| Compound | Space group | System | experimental value | Method | Remark | Result |
|---|---|---|---|---|---|---|
| trigonal Cl$_{6}$CoNi | P$\bar{3}$1m | - | - | PBEsol+SOC | - | density of states within about 0.2 eV of the Fermi level 0.495 states/eV per atom; largest spin moment on one atom 0.756 μB; largest orbital moment on one atom, in size 0.063 μB |
| monoclinic CoGe$_{2}$Hf$_{2}$ | C2/m | at 15 GPa | - | optPBE-vdW | - | density of states within about 0.2 eV of the Fermi level 0.507 states/eV per atom |
| AuPTe | Cm | +2.4% uniaxial strain along [010] | - | DFT (PBEsol) | - | volume 22 Å³ per atom |
| Ba3SnO4 | Pmm2 | - | - | r2SCAN meta-GGA | - | volume 20 Å³ per atom |
| Hf2BiSb3 | Fmm2 | - | - | HSE06 hybrid DFT | - | density of states within about 0.2 eV of the Fermi level 0.147 states/eV per atom |
| trigonal Cd$_{6}$S$_{2}$SeTe$_{3}$ | P3m1 | -1% uniaxial strain along [0001] | - | HSE06 hybrid DFT | - | lattice constant a 4.443 Å; lattice constant c 21.57 Å; density 5.407 g/cm³; mean distance to the nearest neighbour 2.649 Å; shortest distance from Se to its first shell of neighbours 2.651 Å; longest distance from Se to its first shell of neighbours 2.687 Å |
| monoclinic Ag$_{4}$Ni$_{7}$ | C2/m | - | - | r2SCAN meta-GGA | - | formation energy 0.2 eV per atom |
| tetragonal FeGaMn$_{2}$ | P4/mmm | - | - | MS-B86bl | - | formation energy -0.1 eV per atom |
| orthorhombic Fe$_{3}$Ni$_{7}$PdPt | Pmmm | +1.8% shear strain between [010] and [001] | - | BEEF-vdW | - | calculated band gap 0.0 eV |
| Zn2Gd | Fd-3m | - | - | DFT (PBEsol) | - | density of states within about 0.2 eV of the Fermi level 0.630 states/eV per atom; largest spin moment on one atom 6.822 μB |
| tetragonal PSbSc$_{2}$Ti$_{2}$ | I4mm | - | - | SevenNet-l3i5 (machine-learned potential) | without LO-TO splitting | highest zone-center phonon frequency 289 cm⁻¹ |
| K4OBr2 | I4/mmm | +1% uniaxial strain along [110] | unstrained K4OBr2 (I4/mmm): volume = 31.25 Å³/atom (diffraction) | vdW-DF-cx | - | volume 32 Å³ per atom |
| rhombohedral GeI$_{3}$ | R$\bar{3}$ | at 8 GPa | - | MACE-MPA-0+D3(BJ) (machine-learned potential) | - | volume 30 Å³ per atom |
| trigonal Hg$_{3}$Se$_{4}$Te$_{2}$Zn$_{3}$ | P3m1 | +2% biaxial strain in the (0001) plane | - | SOGGA | - | volume 28 Å³ per atom |
| monoclinic Au$_{2}$MnPd$_{6}$ | C2/m | - | - | DFT-LDA | - | net magnetic moment 0.5 μB per atom |
| MgGa2Te4 | P-42m | - | - | MS2 | doubtful: it includes the strain energy of another functional's geometry | formation energy -0.5 eV per atom |